Calculated properties

Within HSE06@PBE, monoclinic ordered AlAs0.875Sb0.125 (space group Pm) (-1% biaxial strain in the (001) plane) is found to have a calculated band gap of 1.85 eV.
rhombohedral SrBaNBr (space group R3m) (+2.4% uniaxial strain along [0001], other dimensions held) was studied in DFT-PBEsol, where its mean distance to the nearest neighbour equals 2.831 Å, its shortest distance from Br to its first shell of neighbours equals 3.229 Å and its longest distance from Br to its first shell of neighbours equals 3.529 Å.
monoclinic Nb3HfN4 (space group C2/c) was studied in PET-OMat-S (machine-learned potential), where its energy of formation equals -1.25 eV per atom.
Within GFN1-xTB (tight binding), Al8P3As5 (space group R3m) is found to have a volume of 21.5 Å³ per atom.
In2GaAl2Sb5 (space group R3m) was studied in PBE+D3, where its energy of formation equals -0.14 eV per atom.
rhombohedral FeNaAsO4 (space group R-3) was studied in DFT (r2SCAN), where its net moment equals 0.57 μB per atom.
Within DFT-PBEsol, SrBa2F6 (space group P-3m1) (+3.38% shear strain between [0001] and [11-20]) (remark: doubtful) is found to have a hole mass (harmonic mean over directions) of 5.169 m_e.
fluorite-type CoSi2 (space group Fm-3m) was studied in DFT-PBEsol, where its density of states within about 0.2 eV of the Fermi level equals 0.343 states/eV per atom and its mean Fermi velocity equals 7.453 10⁵ m/s.
monoclinic Pb2P2O7 (space group P21/c) (+4.5% biaxial strain in the (001) plane, other dimensions held) was studied in DFT-PBEsol (remark: doubtful), where its mean electron mass equals 1.06 electron masses.
cubic ordered In0.75Al0.25P (space group P-43m) (+1.2% biaxial strain in the (001) plane) was studied in DFT (r2SCAN), where its volume equals 24.6 Å³ per atom.
Within DFT (LDA), theta-Al2O3 (-4.5% biaxial strain in the (001) plane) is found to have an energy relative to the unstrained cell of 28.64 meV/atom and a mean in-plane stress, positive in tension of -5.282 GPa.
Within PBE+U, cubic In2SmLu (space group Fm-3m) (remark: not the ground state) is found to have a net moment of 1.46 μB per atom.
orthorhombic In3SbBi2 (space group Pmm2) (+1% biaxial strain in the (001) plane) was studied in DFT-PBEsol (remark: doubtful), where its density of states within about 0.4 eV of the Fermi level equals 0.311 states/eV per atom.
Within LAK, Pd3Cu3Sn2 (space group R-3m) (at 8 GPa) is found to have a density of states within about 0.2 eV of the Fermi level of 0.263 states/eV per atom.
Within DFT-PBE, orthorhombic InCa2Ge (space group Fmmm) is found to have an energy of formation of -0.51 eV per atom.
Within DFT-PBE, cubic Bi2Zn3 (space group Pn-3m) (at 1.5 GPa) (remark: doubtful) is found to have a density of states within about 0.2 eV of the Fermi level of 0.266 states/eV per atom.
SnSi3O8 (space group C2) (-1.5% biaxial strain in the (001) plane) was studied in rigid-ion Morse (force field), where its volume equals 14.3 Å³ per atom.
trigonal ordered In0.25Ga0.25Al0.5P (space group P3m1) (+3% biaxial strain in the (0001) plane, other dimensions held) was studied in DFT-PBEsol (remark: without LO-TO splitting), where its top optical phonon equals 417 cm⁻¹.
rhombohedral Cr3Al4C6 (space group R-3m) was studied in DFT-PBE, where its net moment equals 0.37 μB per atom.
tetragonal ordered SrZr0.5Ti0.5O3 (space group P4mm) was studied in DFT (LDA) (remark: doubtful: it includes the strain energy of another functional's geometry), where its energy of formation equals -3.59 eV per atom.
Within PBE+D3(BJ), LiOH (space group R3m) is found to have an energy of formation of -1.56 eV per atom. In experiments on LiOH (P4/nmm), the formation enthalpy is -487.4 kJ/mol, or -1.684 eV/atom (powder, 298.15 K, solution calorimetry in water).
Within DFT (LDA), cubic BaFCl (space group F-43m) is found to have a lowest optical phonon at the zone centre (negative if imaginary) of 101.3 cm⁻¹, a mean electronic relative permittivity of 2.796, a long-wavelength refractive index (mean over directions) of 1.672 and a birefringence (extraordinary less ordinary index) of 0.000. Experimentally, BaFCl (tetragonal, P4/nmm) has a refractive index of 1.64 (at 589 nm, single index listed).
Within MACE-MPA-0 (machine-learned potential), orthorhombic Sc2CdS4 (space group Aem2) is found to have a bulk modulus of 25 GPa.
orthorhombic NiPtSi2 (space group Pmn21) (+1% uniaxial strain along [010], other dimensions held) was studied in DFT-PBEsol, where its density of states within about 0.2 eV of the Fermi level equals 0.265 states/eV per atom, its energy relative to the unstrained cell equals 1.172 meV/atom and its uniaxial stress, positive in tension equals 2.818 GPa.
trigonal Al2Ga4P3As3 (space group P3m1) (+0.5% uniaxial strain along [11-20]) was studied in PET-OMat-S+D3(BJ) (machine-learned potential), where its volume equals 21.6 Å³ per atom.
TiIn3O6 (space group R3) (+1.2% uniaxial strain along [11-20]) was studied in DFT-PBEsol, where its lattice constant a equals 5.452 Å, its lattice constant c equals 14.22 Å, its density equals 6.590 g/cm³, its mean distance to the nearest neighbour equals 2.052 Å, its shortest distance from In to its first shell of neighbours equals 2.127 Å and its longest distance from In to its first shell of neighbours equals 2.351 Å.
Within DFT-PBEsol, rhombohedral ordered Cs0.5K0.5Cl (space group R-3m) is found to have a volume of 35.5 Å³ per atom.
Within HSE06@PBE, monoclinic AlGa4InN6 (space group Cm) (+2% uniaxial strain along [100], other dimensions held) is found to have a calculated band gap of 2.74 eV.
Within DFT-PBEsol, orthorhombic MgHg2Se2Te (space group Immm) is found to have a density of 8.282 g/cm³, a mean distance to the nearest neighbour of 2.821 Å, a lattice constant a of 4.007 Å, a lattice constant b of 5.836 Å, a lattice constant c of 12.19 Å and a mean distance from the Mg site to its 6 nearest neighbours of 2.826 Å.
hexagonal MoSeTe (space group P-6m2) (-4.5% biaxial strain in the (0001) plane) was studied in PET-OMat-S+D3(BJ) (machine-learned potential), where its energy relative to the unstrained cell equals 59.07 meV/atom and its mean in-plane stress, positive in tension equals -10.49 GPa.
cubic ordered NaBr0.75Cl0.25 (space group Pm-3m) (at 2 GPa) was studied in BLYP, where its calculated smallest direct gap equals 4.583 eV.
CaCu5-type Ir5Th was studied in MACE-MPA-0 (machine-learned potential) (remark: without LO-TO splitting), where its top optical phonon equals 184 cm⁻¹.